At the HSE06 hybrid DFT level, Cd2SnGeO6 in R3 (at 4 GPa) shows a calculated lowest direct band-gap energy E_dir of 3.238 eV.
At the DFT (PBEsol) level, InAl2BSb4 in R3m (remark: doubtful) shows an average DOS within approximately ±0.2 eV of the Fermi level of 0.069 states/eV per atom.
At the DFT-LDA level, quaternary Heusler MnFeCoSi shows a net spin moment of 0.9 μB per atom. In experiments on it, the saturation moment per atom is 1.012 μB (5 K, SQUID magnetometry).
At the DFT (PBE) level, CrGeTe2 in Pnnm (+0.8% biaxial strain in the (001) plane) shows a net spin moment of 1.0 μB per atom.
At the DFT-LDA level, As1 Nb4 P3 in Cm (+3% biaxial strain in the (001) plane, other dimensions held) shows a nearest-neighbor distance averaged over all atoms of 2.562 Å, a min. P–1NN distance of 2.552 Å and a longest P–neighbour distance in the first coordination sphere of 2.586 Å.
At the r2SCAN meta-GGA level, the sodium chromium vanadium oxide Na2CrV2O8 in Pba2 shows a net spin moment of 0.2 μB per atom.
At the DFT (PBEsol) level, the Hf-Ti-Au-Al compound Hf3Ti3AuAl2 in Amm2 shows an average volume per atom of 18 Å³/atom.
At the DFT (PBEsol) level, Mo3CrN4 in P2/m (+2% biaxial strain in the (001) plane) (remark: doubtful) shows a cell parameter a of 4.940 Å, a b lattice parameter of 2.860 Å, a length of lattice vector c of 5.455 Å, a ρ of 8.530 g/cm3, a nearest-neighbor distance averaged over all atoms of 2.112 Å and a min. Mo–1NN distance of 2.122 Å.